DFT results

Within DFT-PBEsol, Ni3Cu3Sn2 in R-3m, No. 166 (remark: doubtful: it includes the strain energy of another functional's geometry) is found to have a formation energy of -0.1 eV/atom. Within DFT-PBEsol, GdCo3B2 in P6/mmm, No. 191 (uniaxial [0001] strain of +3%, laterally clamped) is found to have a mean distance to the nearest neighbour of 2.225 Å, a shortest distance from B to its first shell of neighbours of 2.096 Å and a longest distance from B to its first shell of neighbours of 2.096 Å. ordered Sn0.5Si1.5GeC in P3m1, No. 156 (under biaxial strain of +1% in the (0001) plane) was studied in PET-MAD-S 1.6 (machine-learned potential), where its energy relative to the unstrained cell equals 2.347 meV/atom and its mean in-plane stress, positive in tension equals 2.188 GPa. In the lab, KInSe2 (C2/c) shows a volume of 31.17 Å³/atom (diffraction). KInSe2 in I-42d, No. 122 was studied in MACE-MPA-0 (machine-learned potential), where its volume equals 34 Å³/atom. ordered AlP0.5Sb0.5 in P-4m2, No. 115 (uniaxial [100] strain of +1.2%) was studied in rev-vdW-DF2, where its volume equals 25 Å³/atom. HgGeNAs in P3m1, No. 156 was studied in B3LYP, where its computed band gap equals 0.0 eV. Bi4PO4I in C2/m, No. 12 was studied in DFT-PBEsol, where its lattice constant a equals 12.70 Å, its lattice constant b equals 3.861 Å, its lattice constant c equals 8.144 Å, its density equals 9.119 g/cm³, its mean distance to the nearest neighbour equals 2.420 Å and its β of the conventional cell equals 105.2 °. Li2TaNbO6 in Amm2 was studied in HSE06@PBE, where its computed smallest direct gap equals 5.500 eV. CoNiSi4 in R-3m, No. 166 (uniaxial [0001] strain of -1.5%) was studied in PET-OMat-S (machine-learned potential), where its volume equals 13 Å³/atom. Experimentally, unstrained MnB2 (P6/mmm) has an ordered moment of 2.6 μB (powder, for Mn, neutron diffraction). Within DFT-PBEsol, MnB2 in P6/mmm, No. 191 (under biaxial strain of +2.25% in the (0001) plane) is found to have a density of states within about 0.4 eV of the Fermi level of 0.262 states/eV per atom, a largest spin moment on one atom of 2.180 μB and a mean in-plane stress, positive in tension of 13.60 GPa. Within DFT (LDA), MoCoSi in P-62m, No. 189 (fixed MoCoGe cell) is found to have a magnetic moment of 0.0 μB/atom. PtNi3Si4 in Pmc21, No. 26 (under biaxial strain of -3% in the (001) plane) was studied in PET-MAD-S 1.6 (machine-learned potential), where its energy relative to the unstrained cell equals 16.55 meV/atom and its mean in-plane stress, positive in tension equals -7.102 GPa.